Simulation summary

| compound | symmetry | case | method | volume [Å³ per atom] | experiment |
|---|---|---|---|---|---|
| Ni2PtAl3 | Cmmm | - | DFT-HSE06 | 12.7 | - |
| SiO2 | P2_1/c | (001)-plane biaxial strain: -2.4% | r2SCAN+D3(BJ)-ATM | 13.2 | unstrained SiO2 (P3121): volume 12.56 Å³/atom (diffraction) |